DFT results

formula; symmetry; system; experiment; functional; remark; result
Pt2Si3; P63/mmc; -; -; rSCAN; -; mean density of states in a window of roughly ±0.2 eV centred on E_F 0.255 states/eV per atom
PbHg2Te3; P-3m1; at 2 GPa; -; PBEsol+D3(BJ); -; mean density of states in a window of roughly ±0.2 eV centred on E_F 0.324 states/eV per atom
Ge6S3Se2Te; Cm; -; -; PET-OMAD-S (machine-learned potential); -; frequency of the lowest Γ-point optical mode (negative values denote imaginary frequencies) 46.92 1/cm
Mo2W3Ni; Amm2; at 8 GPa; -; HSE; -; cell volume per atom 15 Å³/atom
PbO; Fm-3m; -; PbO (P4/nmm): volume = 19.88 Å³/atom (300 K, diffraction); DFT-LDA; -; cell volume per atom 17 Å³/atom
ordered Hg0.5Zn0.5O; R-3m; -2.4% biaxial strain in the (10-10) plane, other dimensions held; -; GGA-PBEsol; -; "E(ε) − E(0) 19.82 meV per atom; ⟨σ_∥⟩ (tension positive) -9.806 GPa"
Li2ZnBr2I2; P1; -; -; HSE06+BSE; -; "lowest direct exciton binding energy 0.656 eV; first bright exciton energy E_X 3.890 eV; index of refraction at 589 nm (excitons included) 2.052"
Ti3VO8; C222; -2.25% biaxial strain in the (100) plane, other dimensions held; -; GGA-PBEsol; -; "mean density of states in a window of roughly ±0.4 eV centred on E_F 0.321 states/eV per atom; DOS spin polarization near E_F 75.88 %; maximum spin magnetic moment on a single atom 0.797 Bohr magnetons; E(ε) − E(0) 15.44 meV per atom; ⟨σ_∥⟩ (tension positive) -9.731 GPa"
PtTe2; P63mc; -; PtTe2 (P-3m1): formation enthalpy = -81 kJ/mol (powder, 298.15 K, calorimetry); RPA@r²SCAN; -; formation energy per atom -0.4 eV atom⁻¹
TiCu2Al5; I4/mmm; -; -; GGA-PBEsol; -; incompressibility 121 GPa
AmOBr; -; 2D sheet; -; r²SCAN; doubtful; vacuum work function 5.7 eV
Lu2S2Te; Immm; on the lattice of Y2S2Te; -; rSCAN; -; calculated energy gap 2.3 eV
MgHg2Zn3Te6; Cm; -; -; HSE06@PBE; -; calculated energy gap 1.2 eV
CuS2C2O6F6; P-1; -1.5% uniaxial strain along [010], other dimensions held; -; HSE06+D3(BJ); -; calculated energy gap 3.8 eV
Ti5Cd3; Cmmm; -; -; PET-OMat-S (machine-learned potential); -; cell volume per atom 18 Å³/atom
GaVO4; Cmcm; -; -; r²SCAN; -; formation energy per atom -2.4 eV atom⁻¹
TaSe2; R-3m; -1.6% biaxial strain in the (0001) plane; unstrained TaSe2 (P63/mmc): volume = 21.58 Å³/atom (diffraction); rev-vdW-DF2; -; cell volume per atom 22 Å³/atom
GeSb2Te4; -; 2D sheet, +2% uniaxial strain along a shortest lattice vector; -; DFT-LDA; doubtful; IP 5.3 eV
Sr4Pd8Bi3Sb; Fmm2; -3% biaxial strain in the (010) plane; -; GGA-PBEsol; -; "mean density of states in a window of roughly ±0.4 eV centred on E_F 0.481 states/eV per atom; E(ε) − E(0) 12.82 meV per atom; ⟨σ_∥⟩ (tension positive) -2.937 GPa"
ordered SnW0.5Mo0.5S4; P3m1; -1.5% uniaxial strain along [1-100]; -; rev-vdW-DF2; -; "lattice parameter a 3.349 Å; shortest Mo–neighbor distance in the first coordination shell 2.448 Å; longest Mo–X distance (X = first-shell neighbor) 2.467 Å"
PuSi2; P6/mmm; -; a = 3.884, c = 4.082 Å (β, AlB2 type), density = 9.18 g/cm³ (β, hexagonal, theoretical density); GGA-PBEsol; not the ground state; "lattice parameter a 4.049 Å; crystal density 9.347 g/cm3; average distance from each atom to its closest neighbor 2.558 Å"
Cd3STe2; P3m1; -; -; GGA-PBEsol; -; cell volume per atom 31 Å³/atom
La4IrO7; C2/m; -4.5% uniaxial strain along [010], other dimensions held; -; GGA-PBEsol; -; "mean density of states in a window of roughly ±0.4 eV centred on E_F 0.118 states/eV per atom; E(ε) − E(0) 34.13 meV per atom; uniaxial stress (tension positive) -16.68 GPa"
Co2PdFe4; I4mm; +0.8% biaxial strain in the (110) plane; -; HSE; -; "mean density of states in a window of roughly ±0.2 eV centred on E_F 0.312 states/eV per atom; DOS spin polarization near E_F -33.64 %; maximum spin magnetic moment on a single atom 3.354 Bohr magnetons"
Ni2AgSn; F-43m; -; -; GGA-PBEsol; -; "mean density of states in a window of roughly ±0.2 eV centred on E_F 0.589 states/eV per atom; avg. Fermi velocity v_F 5.972 10⁵ m/s"
VMnFe4; F-43m; -; -; GGA-PBEsol; doubtful; formation energy per atom 0.0 eV atom⁻¹
HfZr2Ni4As4; Pm; -; -; PBEsol+DMFT; -; "largest long-lived d-shell local moment in the paramagnetic state 0.036 Bohr magnetons; largest equal-time local magnetic moment of any d shell 0.999 Bohr magnetons; mass enhancement m*/m 1.150"
Ta5Nb; P-3m1; +1.5% uniaxial strain along [0001]; -; r²SCAN; -; average strain perpendicular to the loading direction -0.504 %
TiAu4Zn3; P4/mmm; -; -; PBEsol+DMFT; -; calculated energy gap 0.0 eV
Ge; P43212; +1% biaxial strain in the (001) plane; unstrained Ge (Fd-3m): electron mass = 1.64 m_e (heavy electrons (larger of two masses)); HSE; -; electron effective mass 0.10 m0
Pd4SnSb; P4mm; -; -; HSE; -; formation energy per atom -0.6 eV atom⁻¹
Pb2Te3; P1; -; -; r²SCAN; -; cell volume per atom 35 Å³/atom